According to DFT-HSE06, tetragonal AgCuHgSnSe4 [#82] has a calculated band gap E_g of 0.37 eV. According to r2SCAN+rVV10, TaFeSi [Pnma] has a calculated band gap E_g of 0.00 eV. According to DFT-HSE06, triclinic In24RuAs7Se24 [#1] has a calculated band gap E_g of 0.91 eV. At the r2SCAN+rVV10 level, o-ZrRuP shows a calculated band gap E_g of 0.00 eV. As measured, it has a band gap of 0 eV (a metal, no gap). At the an optimally tuned hybrid with spin-orbit coupling level, pyrochlore Y2Ti2O7 [Fd-3m] shows a calculated band gap E_g of 4.85 eV. At the DFT-HSE06 level, rhombohedral GeAs2Te4 [#166] shows a calculated band gap E_g of 0.45 eV. According to DFT-HSE06, Ba2MgH6 [P-3m1] has a calculated band gap E_g of 3.89 eV. At the DFT-HSE06 level, tetragonal ordered InAs0.25P0.75 [#121] shows a calculated band gap E_g of 1.10 eV. According to DFT-r2SCAN, monoclinic Sm2O3 [#12] (remark: 4f levels left out) has a calculated band gap E_g of 4.28 eV. Measurements on Sm2O3 (B-form, C2/m) find an optical gap of 5.04 eV (film, 298 K, UV absorption edge). According to DFT-HSE06, Cs2BaP2O6 [R-3m] has a calculated band gap E_g of 6.04 eV. According to DFT-HSE06, triclinic Sr2La8TiSi5O26 [#1] has a calculated band gap E_g of 6.01 eV. At the r2SCAN+rVV10 level, AgZr2(PO4)3 [R-3c] shows a calculated band gap E_g of 4.34 eV. At the DFT-HSE06 level, Ba8LaRh7F40 [P-1] shows a calculated band gap E_g of 2.91 eV. At the DFT-r2SCAN level, monoclinic Ho4Ge5Si2 [#10] (remark: 4f levels left out) shows a calculated band gap E_g of 0.00 eV. At the QSGW level, orthorhombic InAsSe [#62] shows a calculated band gap E_g of 1.51 eV. At the DFT-HSE06 level, tetragonal InO [#139] shows a calculated band gap E_g of 1.63 eV.